DFT results

* norsethite BaMg(CO3)2 (space group R-3c): hybrid DFT (HSE06) calculated minimum direct band gap 6.26 eV
* CsPbCl3 (space group Fddd): hybrid DFT (HSE06) calculated minimum direct band gap 4.61 eV
* rhombohedral Sr8Mn2As2O7 (space group R-3m): DFT (r2SCAN) calculated minimum direct band gap 0.28 eV
* orthorhombic CsPO3 (space group Pnma): hybrid DFT (HSE06) calculated minimum direct band gap 6.70 eV
* tetragonal K2ZnTe2 (space group I4/mmm): hybrid DFT (HSE06) calculated minimum direct band gap 2.71 eV; vs measured: K2ZnTe2 (Ibam): band gap 3.0 eV (powder, optical)
* perovskite YGaO3 (space group Pnma): hybrid DFT (HSE06) calculated minimum direct band gap 5.82 eV
* monoclinic TlSiTe2 (space group P2_1/c): hybrid DFT (HSE06) calculated minimum direct band gap 1.60 eV
* rhombohedral KSnP (space group R-3m): r²SCAN+rVV10 calculated minimum direct band gap 1.14 eV
* triclinic LiNbI2Br4 (space group P1): HSEsol calculated minimum direct band gap 1.73 eV, density ρ 4.34 g cm⁻³
* quadruple perovskite LaMn3Cr4O12: hybrid DFT (HSE06) calculated minimum direct band gap 3.44 eV, density ρ 5.81 g cm⁻³
* monoclinic Tl2AuTaSe4 (space group C2): vdW-DF-cx calculated minimum direct band gap 1.49 eV
* monoclinic Rb3K7S5 (space group C2): hybrid DFT (HSE06) calculated minimum direct band gap 3.18 eV
* rhombohedral NaInO2 (space group R-3m): DFT (r2SCAN) calculated minimum direct band gap 2.77 eV; vs measured: band gap 3.9 eV (powder)
* monoclinic Bi2AuS3Cl (space group Cm): hybrid DFT (HSE06) calculated minimum direct band gap 1.99 eV
* monoclinic AgHg4O4F (space group C2/c): hybrid DFT (HSE06) calculated minimum direct band gap 2.06 eV
* tetragonal GeSi2O6 (space group I-42m): hybrid DFT (HSE06) calculated minimum direct band gap 6.93 eV
* triclinic Hf2TeBr6 (space group P-1): hybrid DFT (HSE06) calculated minimum direct band gap 2.50 eV
* YBiS3 (space group Pnma): hybrid DFT (HSE06) calculated minimum direct band gap 2.34 eV
* tetragonal ThI2F2 (space group I-42d): hybrid DFT (HSE06) calculated minimum direct band gap 4.11 eV
* orthorhombic CaCdO2 (space group Pmmm): hybrid DFT (HSE06) calculated minimum direct band gap 2.74 eV, density ρ 5.73 g cm⁻³, decomposition energy (negative if stable) 8 meV/atom; vs measured: Cd0.5Ca0.5O (alloy, Fm-3m): optical gap 2.83 eV
* Cs2Mn3Te4 (space group C222): r²SCAN+rVV10 calculated minimum direct band gap 1.94 eV
* orthorhombic Rb2MgS2 (space group Ibam): HSEsol calculated minimum direct band gap 4.00 eV, density ρ 2.94 g cm⁻³, decomposition energy (negative if stable) -36 meV/atom
* MgO (space group Fm-3m): DFT-PBE calculated minimum direct band gap 4.46 eV; vs measured: band gap 7.8 eV (rock-salt, approximate)
* CaHfTa2O8 (space group P2): hybrid DFT (HSE06) calculated minimum direct band gap 5.83 eV
* cubic perovskite BaPuO3: hybrid DFT (HSE06) calculated minimum direct band gap 3.69 eV
* rhombohedral AcSCl (space group R-3m): hybrid DFT (HSE06) calculated minimum direct band gap 4.35 eV
* orthorhombic TlIO3 (space group Pnma): hybrid DFT (HSE06) calculated minimum direct band gap 3.66 eV
* monoclinic LuHfNbO6 (space group Pc): hybrid DFT (HSE06) calculated minimum direct band gap 5.08 eV, density ρ 8.40 g cm⁻³, decomposition energy (negative if stable) 52 meV/atom
* rhombohedral Fe(OH)3 (space group R-3): hybrid DFT (HSE06) calculated minimum direct band gap 4.11 eV, density ρ 3.27 g cm⁻³; vs measured: Fe(OH)3 (phase not stated): density 3.12 g/cm³
* monoclinic LiBa2GaS4 (space group P2_1/m): hybrid DFT (HSE06) calculated minimum direct band gap 3.24 eV; vs measured: band gap 3.54 eV (diffuse reflectance)
* monoclinic Na3AuO2 (space group C2/m): DFT (r2SCAN) calculated minimum direct band gap 1.95 eV
* NaMgFeF6 (space group R3): r²SCAN+U calculated minimum direct band gap 4.11 eV